Simulation summary

Compound & Symmetry & Case & observed & Method & Remark & Result \\
\hline
Hg$_2$Cd$_2$S$_3$Te & R3m & - & - & HISS & - & average volume per atom 27 Å³/atom \\
GaAl$_4$N$_2$P$_3$ & I$\bar{4}$m2 & under biaxial strain of -0.8% in the (001) plane & - & HSE & - & average volume per atom 16 Å³/atom \\
TiReSeTe$_3$ & P3m1 & using the TiZrSeTe$_3$ cell parameters & - & GGA-PBEsol & - & mean density of states in a window of roughly ±0.2 eV centred on E$_F$ 0.659 states/eV per atom \\
TiCrRu4Ir2 & Cmmm, no. 65 & - & - & GGA-PBEsol & - & longitudinal acoustic velocity (polycrystalline average) 6.235 km/s; transverse wave speed c$_T$ in a polycrystalline solid 3.478 km/s; Debye temperature Θ$_D$ from the average sound velocity 484.3 K \\
Mg$_6$ZnO$_7$ & R$\bar{3}$m & - & - & TASK & - & computed minimum direct band gap 5.434 eV \\
Ti$_3$Pt$_2$PdGa$_2$Al & Amm2 & - & - & SevenNet-l3i5 (machine-learned potential) & - & lowest optical phonon frequency at Γ (imaginary shown as negative) 63.96 1/cm \\
Y$_2$SbTe & R3m & - & - & GGA-PBEsol & - & Debye temperature Θ$_D$ from the average sound velocity 258.4 K \\
In4GaP4As & I-4m2 & at 2 GPa & - & GFN1-xTB (tight binding) & - & average volume per atom 25 Å³/atom \\
TiTa2Nb3 & P4/mmm & +3% uniaxial strain along [110], other dimensions held & - & CHGNet 0.3.0 (machine-learned potential) & - & strain energy 8.793 meV per atom; uniaxial stress (tension positive) 4.972 GPa \\
ScGe$_2$TaO$_6$ & Amm2 & - & - & r²SCAN & - & volumetric mass density 5.798 g cm⁻³; mean nearest-neighbour (NN) spacing 1.911 Å; length of lattice vector a 7.905 Å; b-axis length 5.837 Å; unit-cell edge length c 5.799 Å; mean Ge-site bond distance (CN = 3) 2.008 Å \\
LiCaAs & P6$_3$/mmc & using the LiSrAs cell parameters & - & HSE03 & - & computed minimum direct band gap 1.567 eV \\
FeCuC$_5$N$_6$O & I4mm & under biaxial strain of -2.4% in the (001) plane & - & HSE & without LO-TO splitting & highest phonon wavenumber at q = 0 (without LO–TO splitting) 2387 1/cm \\
ScRhZn$_4$ & F$\bar{4}$3m & - & - & SCAN & doubtful: it includes the strain energy of another functional's geometry & formation energy -0.6 eV per atom \\
platinum & - & - & volume = 15.09 Å³/atom (diffraction) & GGA-PBEsol & - & average volume per atom 15 Å³/atom \\
KCoSe$_2$ & R3m & - & - & r²SCAN & - & formation energy -0.7 eV per atom \\
Ti6PtGa & Pm-3 & - & - & PET-MAD-S 1.6 (machine-learned potential) & - & lowest optical phonon frequency at Γ (imaginary shown as negative) 117.3 1/cm \\
BaPb$_2$S$_3$ & Immm & - & - & r²SCAN & doubtful & effective mass of electrons 0.28 m_0 \\
tungsten(VI) oxytetrachloride & P$\bar{1}$ & - & WOCl4 (I4): volume = 23.94 Å³/atom (diffraction) & r²SCAN+D3(BJ)-ATM & - & average volume per atom 24 Å³/atom \\
Ga2AlAs3 & P3m1 & at 2 GPa & - & GFN1-xTB (tight binding) & - & average volume per atom 23 Å³/atom \\
Sr2PdGe & Amm2 & on the lattice of Ba2PdGe & - & r²SCAN+SOC & - & mean density of states in a window of roughly ±0.2 eV centred on E$_F$ 0.536 states/eV per atom; Fermi-surface average of v$_F$ 3.780 10⁵ m/s \\
BaSi2 & P4332 & - & BaSi2 (P-3m1): volume = 25.20 Å³/atom (diffraction) & GGA-PBEsol & - & average volume per atom 25 Å³/atom \\
RbTlAu2I4 & I222 & - & - & r²SCAN+D3(BJ) & - & directionally averaged hole effective mass (harmonic mean) 3.320 m_0 \\
RhCoP & F$\bar{4}$3m & - & - & MACE-MPA-0 (machine-learned potential) & - & longitudinal acoustic velocity (polycrystalline average) 6.359 km/s; transverse wave speed c$_T$ in a polycrystalline solid 3.176 km/s; Debye temperature Θ$_D$ from the average sound velocity 454.0 K \\
Rb2NaTiOF5 & I4mm & - & - & r²SCAN+D3(BJ) & - & static ε$_r$ 6 \\